Computed values

Task: estimate the vdW-DF3-opt2 result for LiClO4 (space group Pnma).
Answer: lattice constant a 8.667 Å, lattice constant b 6.741 Å and lattice constant c 4.815 Å
Experiment gives it a = 8.645, b = 6.851, c = 4.825 Å (173 K, diffraction, on the paper's own axes).

Task: estimate the r²SCAN+rVV10 result for D023 zirconium trialuminide (space group #139).
Answer: lattice constant a 3.994 Å and lattice constant c 17.202 Å
In the lab, it shows a = 4.01, c = 17.29 Å (ZrAl3 type (D0_23)).

Q: What does rev-vdW-DF2 give for NaCl-type lanthanum mononitride?
A: The lattice constant a is 5.282 Å.
When LaN (Fm-3m) is measured, a = 5.295 Å (NaCl type).

Q: What does HSE give for chalcopyrite AgFeSe2 (space group I-42d)?
A: The lattice constant a is 5.967 Å and the lattice constant c is 11.073 Å.

Task: estimate the GGA-PBE result for rock salt thorium(IV) carbide.
Answer: lattice constant a 5.348 Å
In the lab, it shows a = 5.346 Å (fcc).

Q: What does r²SCANh give for alamosite (lead(II) metasilicate)?
A: The lattice constant a is 11.248 Å, the lattice constant b is 7.048 Å, the lattice constant c is 13.008 Å and the cell angle β is 119.84 degrees.
When it is measured, a = 11.195, b = 7.037 Å (single crystal, single-crystal X-ray diffraction, on the paper's own axes).

Q: What does GGA-PBE give for CeCu2Si2 (space group #139)?
A: The lattice constant a is 4.084 Å and the lattice constant c is 9.835 Å.
Measurements on CeCu2Si2 (I4/mmm) find a = 4.1, c = 9.94 Å (ThCr2Si2 type).

Task: estimate the r²SCAN0 result for K2PdSe10 (space group #55).
Answer: lattice constant a 8.503 Å, lattice constant b 16.769 Å and lattice constant c 11.066 Å